crystal & space group & system & theory & cell volume per atom [A^3/atom] & expt. \\
\hline
La3Ca2Ge3 & P6_3/mcm & - & PBEsol & 28.2 & - \\
Ca2Pd2Hg & Immm & - & r2SCAN & 22.5 & - \\
CaBa2I3Br3 & P-62m & - & r²SCAN+rVV10 & 34.2 & - \\
NbHgS2 & P-6m2 & - & r²SCAN+rVV10 & 21.2 & - \\
NaCl-type BiLa & - & - & r²SCAN+rVV10 & 36.4 & - \\
Sn3Pt4Sb2Se3 & R3 & - & r2SCAN & 21.6 & - \\
Al2GeS4 & P-3m1 & - & r²SCAN+rVV10 & 21.2 & - \\
InZr2H2 & I4/mmm & - & r2SCAN & 14.2 & - \\
HgTb & Pm-3m & - & r2SCAN & 25.5 & volume 25.12 Å³/atom (diffraction) \\
SbBr3 & R-3c & - & r²SCAN+rVV10 & 32.0 & SbBr3 (P212121): volume 34.39 Å³/atom (diffraction) \\
YSr2H7 & Immm & - & r²SCAN+rVV10 & 12.8 & - \\
InSb2Se4Cl & C2/m & - & r²SCAN+rVV10 & 26.0 & - \\
Al2LaGe2 & P-3m1 & - & r2SCAN & 22.5 & volume 22.43 Å³/atom (diffraction) \\
Ca2H3I & P-3m1 & - & r²SCAN+rVV10 & 16.4 & - \\
MnP-type VAs & - & without spin polarization & r²SCAN+rVV10 & 15.0 & - \\
Ba3BiN & P63/mmc & - & r²SCAN+rVV10 & 33.5 & - \\
demicheleite-(I) (BiSI) & Pnma & - & rev-vdW-DF2 & 33.6 & volume 29.62 Å³/atom (diffraction) \\
RhH2 & P6_3mc & - & r2SCAN & 6.9 & - \\
KNa2B3O6 & P21/c & - & r2SCAN & 12.1 & - \\
BiK & P4/mmm & - & r²SCAN+rVV10 & 33.1 & - \\
AuBa2Li7 & R3m & - & r2SCAN & 29.0 & - \\
Sn4InRa & P6/mmm & - & r²SCAN+rVV10 & 31.0 & - \\
Rb2K(TeO3)F & Cm & - & r2SCAN & 21.5 & - \\
InBH4 & F-43m & - & r2SCAN & 12.8 & - \\
TlAlV2O8 & C2/m & - & r2SCAN & 12.6 & - \\
PbMgC2O6 & R-3 & - & r2SCAN & 11.6 & - \\
TiLi2TeO6 & Pnn2 & - & HSE06 & 10.4 & - \\
Bi2Mg2Ba & P-3m1 & - & r2SCAN & 34.3 & volume 33.63 Å³/atom (diffraction) \\
WSb2O6 & P2_1 & - & r2SCAN & 14.3 & WSb2O6 (P-1): volume 14.04 Å³/atom (295 K, diffraction) \\
GaNiBa2 & Cmcm & - & r2SCAN & 37.9 & - \\
1T-TaS2 & P-3m1 & - & optB86b-vdW & 19.2 & TaS2 (Fmm2): volume 35.06 Å³/atom (diffraction) \\
Cs2NO3F & Cm & - & r2SCAN & 22.2 & - \\